Calculated properties

GFN1-xTB (tight binding) gives Sn₄SiGe₅ (Imm2, #44) (-2% (010) biaxial strain) a volume of 26.6 Å³/atom.
DFT (r2SCAN) gives cesium strontium iodide (Cmcm, #63) a density of 4.114 g/cm³, a mean distance to the nearest neighbour of 3.402 Å, a lattice constant a of 4.855 Å, a lattice constant b of 16.07 Å, a lattice constant c of 12.44 Å and a mean distance from the Sr site to its 6 nearest neighbours of 3.296 Å. As measured, CsSrI3 (Cmcm) has a = 4.815, b = 15.784, c = 12.378 Å (on the paper's own axes). As measured, CsSrI3 (Cmcm) has a density of 4.25 g/cm³ (single crystal, Eu-doped).
hybrid DFT (HSE06) predicts that Al₃GaS₄Se₂ (Cm, #8) (in the Al₃InS₄Se₂ lattice) (remark: without LO-TO splitting) has a highest zone-center phonon of 484 cm-1.
PET-OMat-S (machine-learned potential) predicts that ScTaC₂ (R3̄m, #166) has a formation energy of -0.74 eV/atom.
r2SCAN0 gives Cd2Zn3S5 (I-4m2) a computed band gap of 3.64 eV.
DFT (LDA) gives MgCdSn₂O₆ (Pm, #6) a volume of 13.8 Å³/atom.
GW (G₀W₀@HSE06) predicts that Sr₃Sc₄O₉ (R3̄, #148) has a computed smallest direct gap of 5.704 eV.
PBEsol on HSE06 bands + spin-orbit coupling gives AlBN₂ (R3m, #160) an electron mobility at 300 K (mean over directions) of 254.5 cm²/(V s), an electron mobility at 300 K (in the basal plane) of 221.7 cm²/(V s) and an electron mobility at 300 K (along c) of 320.2 cm²/(V s).
PET-OMAD-S+D3(BJ) (machine-learned potential) predicts that HBr phase III (Cmc21) (at 1 GPa) has a volume of 17.8 Å³/atom. In the lab, HBr (Cmc21) at ambient pressure shows a volume of 23.36 Å³/atom (diffraction).
DFT (LDA) predicts that Mg₄SiGeO₈ (F4̄3m, #216) has an electron effective mass of 0.37 m_e.
DFT (LDA) gives MnPd₂In (Fm3̄m, #225) (pressurized to 5 GPa) a volume of 14.7 Å³/atom.
DFT-PBEsol predicts that brownmillerite Sr2In2O5 (Ima2) (-1.2% biaxial strain in the (100) plane) has a volume of 15.2 Å³/atom. Experiment gives unstrained Sr2In2O5 (Ima2) a volume of 15.46 Å³/atom (diffraction).
hybrid DFT (HSE06) predicts that CaSc₃N (Pm3̄m, #221) has a volume of 20.6 Å³/atom.
r2SCAN+D3(BJ) gives Hf₃S₂Se₃Te (P3m1, #156) ((0001)-plane biaxial strain: -2.4%, cell clamped out of plane) a density of states within about 0.2 eV of the Fermi level of 0.165 states/eV per atom, an energy relative to the unstrained cell of 13.26 meV/atom and a mean in-plane stress, positive in tension of -3.495 GPa.
DFT-PBEsol gives ScBiO₃ (Cc, #9) (+3% (001) biaxial strain) a volume of 14.0 Å³/atom. Measurements on unstrained ScBiO3 (C2) find a volume of 13.73 Å³/atom (diffraction).
SevenNet-l3i5 (machine-learned potential) predicts that KNaLi₂Se₂ (P4mm, #99) has a volume of 22.8 Å³/atom.